ordered CdSe0.5S0.5 in P3m1 / HSE06 / calculated band gap 1.7 eV
Cd2AlPN4 in I-4 / r²SCANh / calculated band gap 2.7 eV
CsSb2O3Br in R3m / HSE06 / calculated band gap 4.0 eV
Pb2CdF6 in P-62m / HSE06 / calculated band gap 4.1 eV
AgHg2Xe2I5 in P1 / HSE06 / calculated band gap 2.4 eV
LiBiTe2 in I41/amd / HSE06 with spin-orbit coupling / calculated band gap 0.0 eV
Sr2NI (strontium nitride iodide) in R-3m / HSE06 / calculated band gap 2.8 eV
Ba2CdAs2 in Cmc21 / HSE06 / calculated band gap 1.0 eV
CuMgO2 in Pmma / r²SCAN / calculated band gap 0.5 eV
ScInSe2 in R-3m / HSE06 / calculated band gap 0.5 eV
HgIBr (mercury(II) bromide iodide) in Cm / r²SCAN+D4 / calculated band gap 2.3 eV [measured: HgIBr (alloy, Cmc21): band gap = 2.7 eV (approximate absorption edge from UV-vis diffuse reflectance)]
Tl2CdSe4 in I-4 / r²SCAN+rVV10 / calculated band gap 0.5 eV [measured: band gap = 0.84 eV (thiogallate type)]
RbBrCl2 in I4/mcm / HSE06 / calculated band gap 3.7 eV
Ba2CuZn2As3 in P63/mmc / HSE06 / calculated band gap 0.5 eV
Ba4Mn2TiSiO12 in R-3m / r²SCAN / calculated band gap 2.3 eV
Ag3Au5S4 in P2/m / PBEsol / calculated band gap 0.7 eV